First-principles data

At the PBEsol level, the (001) facet of rutile vanadium dioxide (7.0 Å film) shows an E_vac − EF of 4.7 eV. Experiment gives VO2 (P21/c) a work function of 4.81 eV.
At the LDA level, a 2D sheet of MoNbS3Se in Cm (2 layers) (remark: doubtful) shows an E_vac − EF of 6.2 eV.
At the PBE level, the (001) facet of Mo2Si6W in C222 (19.8 Å film) shows an E_vac − EF of 4.2 eV.
According to PBEsol, the (100) facet of Li4Mg in C2/m (13.7 Å film) has an E_vac − EF of 3.1 eV.
At the r²SCAN level, the (001) facet of CoNi4 in C2/m (5.2 Å film) shows an E_vac − EF of 4.6 eV.
At the r²SCAN level, the (100) facet of Ga3PtY in I-4m2 (8.1 Å film) shows an E_vac − EF of 4.2 eV.
At the LDA level, a 2D sheet of 1T-titanium diselenide in P-3m1 (3 layers) shows an E_vac − EF of 5.5 eV.
According to PBE, the (11-20) surface of WC-type NbN in P-6m2 (10.3 Å film) has an E_vac − EF of 4.1 eV. When NbN (phase not stated) is measured, the work function is 3.92 eV.
At the PBEsol level, the (110) facet of BFeNi in Fmmm (3.6 Å film) shows an E_vac − EF of 4.6 eV.
At the PW91 level, the (101) surface of WNi in P4/mmm (10.8 Å film) shows an E_vac − EF of 4.7 eV.
At the LDA level, the (11-20) facet of CGeSi4 in P3m1 (5.4 Å film) shows an E_vac − EF of 4.7 eV.
According to RPBE, the (100) facet of B2FeNi in Pmn21 (7.7 Å film) (remark: doubtful) has an E_vac − EF of 4.8 eV.
According to PBEsol, As substituting for Te in a sheet of Sc4SSe3Te2 (1 in 4) (remark: doubtful) has an E_vac − EF of 5.7 eV.
At the LDA level, a sheet of NbSTe in R3m (3 layers) (remark: doubtful) shows an E_vac − EF of 5.4 eV.
According to PBEsol, the (001) facet of C49 titanium disilicide (5.3 Å film) has an E_vac − EF of 4.5 eV. Experiment gives TiSi2 (Fddd) a work function of 4.53 eV (photoemission in ultrahigh vacuum).
At the PBE level, the (100) facet of Ga3Ta2 in P4/m (22.4 Å film) shows an E_vac − EF of 4.2 eV.
At the PBE+D3 level, the (010) facet of Be3O4Zn in Amm2 (10.2 Å film) shows an E_vac − EF of 4.5 eV.
According to LDA, the (010) facet of Si2SrZn2 in Imm2 (8.9 Å film) has an E_vac − EF of 3.7 eV.
At the r²SCAN level, the (010) surface of CoPtGeSi in Pmc21 (18.1 Å film) shows an E_vac − EF of 4.7 eV.
At the PBE level, the (111) facet of Cu3Au-type HfRh3 (9.1 Å film) shows an E_vac − EF of 4.6 eV.
According to revPBE+SOC, the (0001) facet of Pt2Si3 in P63/mmc (6.1 Å film) has an E_vac − EF of 4.1 eV.
According to rVV10, the (001) facet of ThB12 (thorium dodecaboride) in Fm-3m (3.8 Å film) has an E_vac − EF of 5.0 eV.
At the PBEsol level, a slab model of the (101) surface of AgTh2 (about 9 Å thick, with Zn for the outermost Ag) shows an E_vac − EF of 3.4 eV.
According to PBEsol, the (111) facet of Al3Ni in Pm-3m (11.1 Å film) has an E_vac − EF of 4.1 eV.
At the r²SCAN level, the (001) surface of B11 ZrAg in P4/nmm (6.5 Å film) shows an E_vac − EF of 3.9 eV.
According to RPBE+D3, the (10-10) facet of hcp cadmium metal in P63/mmc (5.1 Å film) has an E_vac − EF of 3.8 eV. In experiments on Cd (P63/mmc), the work function is 4.1 eV (average value).
At the PBE+D3 level, the (100) surface of Ga2InAsSb2 in I-4m2 (8.3 Å film) shows an E_vac − EF of 4.3 eV.
According to PBEsol, a slab model of the (110) surface of LaSe (lanthanum monoselenide) (about 8 Å thick, with Y for the outermost La) has an E_vac − EF of 3.1 eV.
At the PBE level, the (110) facet of zinc blende tantalum monocarbide (8.5 Å film) shows an E_vac − EF of 3.9 eV. Measurements on TaC (Fm-3m) find a work function of 3.7 eV (in vacuum, approximate).
According to PBE, the (101) surface of TiV4Si3 in I4/mcm (8.5 Å film) has an E_vac − EF of 4.2 eV.
According to PBEsol, the (010) facet of C3Mo2W in Cm (5.8 Å film) has an E_vac − EF of 4.5 eV.
According to PW91, the (100) facet of HfTe8W in P422 (13.0 Å film) has an E_vac − EF of 4.8 eV.